Calculated properties

Compound & Space group & Case & measured & Functional & Volume [A^3/atom] \\
\hline
B2N3Sc & Fmm2 & - & - & rVV10 & 10 \\
elpasolite CLYC & - & at 1.5 GPa & Cs2LiYCl6 (Fm-3m) at ambient pressure: volume 28.82 Å³/atom (diffraction) & r2SCAN+SOC & 27 \\